DFT results

We ran r²SCAN+rVV10 on tetragonal Mg$_{2}$Rb$_{3}$BrCl$_{6}$ [#139] and found that its B$_{0}$ is 29 GPa.

When Ba2ZrNbO6 [P-6m2] (gap: HSE06, wavelength: 589, thickness: 500) is calculated with r²SCAN with independent particles and HSE06's gap, the difference in optical absorption threshold between polarizations is 0.00 eV, the optical absorption coefficient α at 589 nm is 0.00 per μm, the photovoltaic efficiency limit for an absorber thickness of 500 nm is 10.9 % and the ion-clamped dielectric constant within the independent-particle approximation (IPA) is 4.92.

We ran r2SCAN meta-GGA on the dilute limit of Cu doping in tetragonal LiNa$_{14}$ [#87] and found that its Cu solution enthalpy is 1.24 eV, its E$_{sol}$(Cu) at the solubility limit is 1.30 eV, its change in crystal volume on incorporating a single copper impurity is -40.1 Å^3 and its change in heat of solution ΔH$_{sol}$ on going from the elemental reference to saturation is 0.07 eV.

When orthorhombic CdBa$_{2}$SbP [#36] is calculated with r²SCAN+rVV10, the computed band gap is 0.58 eV.

We ran r2SCAN meta-GGA on a (015)-oriented surface of orthorhombic Ir$_{2}$Fe [#71] and found that its electron work function is 4.98 eV.

We ran r²SCANh on tetragonal ReNb$_{10}$AlSr$_{8}$Tl$_{4}$O$_{40}$ [#83] and found that its mean atomic volume is 14.4 Å^3/atom.

We ran r2SCAN meta-GGA on cubic HfSr$_{2}$SiO$_{6}$ [#225] and found that its net magnetization is 0.00 μ_B/atom.

We ran r2SCAN meta-GGA on rhombohedral MgTe$_{6}$O$_{13}$ [#148] and found that its B$_{0}$ is 47 GPa.

We ran r²SCAN0 on triclinic CuY$_{8}$Sr$_{3}$F$_{32}$ [#1] and found that its mass per unit volume is 4.78 g/cm³ and its E$_{hull}$ (compound itself excluded from the hull) is 56 meV/atom.

We ran r2SCAN meta-GGA on rhombohedral Sr$_{8}$O$_{9}$ [#166] and found that its mean atomic volume is 17.1 Å^3/atom.

As measured, PrCoO3 (Pm-3m) has a volume of 10.80 Å³/atom (diffraction). We ran r2SCAN meta-GGA on rhombohedral praseodymium cobalt oxide [#167] and found that its mean atomic volume is 10.8 Å^3/atom.

We ran r²SCAN+rVV10 on the (101) surface of Rb2GeCl4 [Pnma] and found that its surface energy per unit area is 0.23 J/m^2.

When tetragonal SnLa$_{3}$O$_{2}$ [#139] is calculated with r²SCAN+rVV10, the elongation of the equilibrium morphology is 1, the degree of flatness of the equilibrium particle shape is 1, the percentage of total facet area from the dominant form in the equilibrium morphology is 44 %, the area-averaged γ of the equilibrium crystal shape (ECS) is 1.01 J/m^2, the formation energy E$_{f}$ of 5 nm NPs is -2.265 eV per atom and the sphericity of the Wulff shape is 0.97.

When tetragonal ScCsS$_{2}$ [#122] is calculated with r2SCAN meta-GGA, the net magnetization is 0.00 μ_B/atom.

Measurements on GaAsO4 (hexagonal, P3121) find a density of 4.2 g/cm³. When triclinic gallium orthoarsenate [#2] is calculated with r2SCAN meta-GGA, the mass per unit volume is 4.86 g/cm³ and the E$_{coh}$ is 4.47 eV per atom.

When tetragonal BiGa$_{2}$Sb [#122] is calculated with r²SCAN+rVV10, the B$_{0}$ is 50 GPa.